DFT results

gallium monophosphide (GaP)
functional: PBE0
isotropic shear modulus: 58.1 GPa
isotropic Young's modulus: 143 GPa
isotropic Poisson's ratio: 0.231
elastic constant C11: 143 GPa
elastic constant C12: 61.3 GPa
elastic constant C13: 61.3 GPa
measured: shear modulus = 55.3 GPa (isotropic average of measured elastic constants), Young's modulus = 142 GPa, Poisson's ratio = 0.307 (zincblende), C11 = 140.5 GPa (quoted from Yogurtcu et al. 1981), C12 = 62.5 GPa (cubic, single crystal)

cubic niobium iron antimonide (NbFeSb) [F-43m]
functional: rev-vdW-DF2
spin moment of Nb: 0.00 μB
spin moment of Fe: 0.00 μB